Simulation summary

Al6Ag2NiCo (Amm2, orthorhombic) by PBEsol => enthalpy of formation -0.2 eV per atom
Sc4ZnC2Pb (P-6m2, hexagonal) by LAK (remark: doubtful: it includes the strain energy of another functional's geometry) => enthalpy of formation -0.5 eV per atom
ordered Mo1.5W1.5Sn (R-3, rhombohedral) by SevenNet-l3i5 (machine-learned potential) => elastic stiffness constant C44 77.73 GPa, Poisson's ratio (Voigt–Reuss–Hill average) 0.365, longitudinal acoustic velocity (polycrystalline average) 4.644 km s⁻¹, transverse acoustic velocity vT in polycrystalline form 2.143 km s⁻¹, elastic Debye temperature θD 279.8 K
TiPo (P63/mmc) by r²SCAN => V/N 24 Å³/atom [measured: volume = 22.66 Å³/atom (diffraction)]
bismuth disulfide (C2/m, monoclinic), pressure: 4 GPa by HSE06 => theoretical bandgap energy 1.6 eV [measured: BiS2 (C2/m) at ambient pressure: optical gap = 1.1 eV (at an unstated temperature, by UV-Vis-NIR spectroscopy)]
BiSbTe3, 2D sheet by PBEsol => unit-cell edge length a 4.279 angstrom, cell parameter along the b axis 7.426 angstrom, mean NN distance 3.006 angstrom, thickness excluding van der Waals radii 7.435 angstrom, shortest Te nearest-neighbour distance 2.927 angstrom, maximum distance from Te to its first-shell neighbors 3.199 angstrom
CuBS2 (P2_1, monoclinic) by HSE06 => theoretical bandgap energy 2.2 eV [measured: CuBS2 (I-42d): band gap = 3.61 eV (powder, UV-Vis diffuse reflectance)]
AlPtYGe (Cmcm, orthorhombic) by PET-OMAD-S (machine-learned potential) => V/N 19 Å³/atom
Ag4BaSe3 (Cmcm, orthorhombic) by r²SCAN => electron effective mass 0.17 m0
HAlSO5 (C2/c, monoclinic) by HSE06 => unit-cell edge length a 7.087 angstrom, cell parameter along the b axis 7.126 angstrom, lattice parameter c 7.007 angstrom, crystal density 3.005 g cm⁻³, mean NN distance 1.383 angstrom, interaxial angle β in the conventional cell 119.0 deg [measured: a = 7.111, b = 7.031, c = 7.009 Å (single crystal, single-crystal X-ray diffraction, on the paper's own axes)]
C11H20N2Te3 (P1, triclinic) by r2SCAN+D3(BJ) (remark: doubtful) => hole conductivity effective mass (directional harmonic mean) 2.938 m0
SbB4N5 (I-4, tetragonal) by MS-PBEl => electron effective mass 0.55 m0
C4H12Si (Pnma, orthorhombic), pressure: 6 GPa by rVV10 => hole conductivity effective mass (directional harmonic mean) 1.390 m0
PtZn2Al (P63/mmc) by optB86b-vdW => enthalpy of formation -0.5 eV per atom
Ga2Ti6N (Fm-3m, cubic) by r²SCAN => average DOS within approximately ±0.2 eV of the Fermi level 1.258 states/eV per atom
CdCaPH (R-3m, rhombohedral), cell parameters taken from CaZnPH by MACE-MPA-0+D3(BJ) (machine-learned potential) => G_VRH 43.34 GPa, Hill-averaged Young's modulus 110.9 GPa, elastic stiffness constant C11 163.9 GPa, elastic stiffness constant C12 78.72 GPa, elastic stiffness constant C13 57.20 GPa, elastic stiffness constant C33 88.53 GPa